Calculated properties

When SnZnCl6 [P312, #149] is calculated with DFT (PBEsol), the atomic volume is 22.2 Å3/atom. We ran DFT (r2SCAN) on Fe2CoNi4 [Imm2] and found that its atomic volume is 10.9 Å3/atom. When ZnPtHfMg [P-42m, #111] is calculated with PET-OMat-S (machine-learned potential), the atomic volume is 17.3 Å3/atom. When NbV2Si [Ama2] (+1% biaxial strain in the (100) plane) is calculated with DFT (r2SCAN), the atomic volume is 14.3 Å3/atom. We ran LDA+U on NpCs2Cl6 [Fm-3m, #225] and found that its atomic volume is 29.5 Å3/atom. We ran SevenNet-0 (machine-learned potential) on Ga2Fe5Si [I4/mmm, #139] (+0.75% biaxial strain in the (001) plane) and found that its atomic volume is 11.7 Å3/atom. We ran rSCAN on PtK2Cl6 [P4/mnc, #128] and found that its atomic volume is 25.8 Å3/atom. When PtK2Cl6 (Fm-3m) is measured, the volume is 25.69 Å³/atom (293 K, diffraction). When In2Ga3Al3N8 [P3m1] is calculated with hybrid DFT (HSE06), the atomic volume is 12.0 Å3/atom.